| Compound | Space group | System | Functional | Remark | Top optical phonon [cm⁻¹] | experimental value |
|---|---|---|---|---|---|---|
| Ta₄W₅ | P3̄m1, #164 | - | PBEsol | without LO-TO splitting | 200 | - |
| TiTa₂Mo₃ | P4/mmm, #123 | - | PBEsol | without LO-TO splitting | 273 | - |
| LaHgSbO | P4/nmm, #129 | on the lattice of LaHgAsO | PBEsol | without LO-TO splitting | 375 | - |
| Ag₂ZnSiS₂Te₂ | Fmm2, #42 | - | r2SCAN | without LO-TO splitting | 431 | - |
| SrGaInS₄ | P4/nbm, #125 | - | MACE-MPA-0 (machine-learned potential) | without LO-TO splitting | 355 | - |
| 3R-NbS₂ | - | +1.5% shear strain between [11-20] and [1-100] | HSE06+D3(BJ) | without LO-TO splitting | 412 | unstrained NbS2 (3-layer polytype, R3m): highest zone-centre phonon 450 cm⁻¹ (Raman spectroscopy) |
| IrRh₇ | Fm3̄m, #225 | - | GFN1-xTB (tight binding) | without LO-TO splitting | 200 | - |
| InGa₃N₄ | R3m, #160 | - | SevenNet-0 (machine-learned potential) | without LO-TO splitting | 653 | - |
| Ni₂AuGa | P4/mmm, #123 | -1.2% biaxial strain in the (001) plane | PET-OMat-S (machine-learned potential) | without LO-TO splitting | 233 | - |
| AlBiSe | P2₁/m, #11 | +2.4% uniaxial strain along [010], other dimensions held | rVV10 | without LO-TO splitting | 357 | - |
| Ba2Mg | I4/mmm | - | HSE06 | without LO-TO splitting | 152 | - |
| GaBrI₂ | C2/m, #12 | - | PET-OMAD-S+D3(BJ) (machine-learned potential) | without LO-TO splitting | 272 | - |
| FeGa₃ | P4₂/mnm, #136 | - | r2SCAN | without LO-TO splitting | 346 | highest zone-centre phonon 332.5 cm⁻¹ (tetragonal, single crystal, 300 K, infrared reflectance) |
| Ca₂Sc₂O₅ | C2/m, #12 | - | PBEsol | without LO-TO splitting | 579 | - |
| dehydroxylated pyrophyllite (Al₂Si₄O₁₁) | - | +1.5% biaxial strain in the (001) plane | r2SCAN+D3(BJ) | without LO-TO splitting | 1114 | - |
| LaFe₂P₂ | I4/mmm, #139 | at 6 GPa | PBEsol | without LO-TO splitting | 446 | - |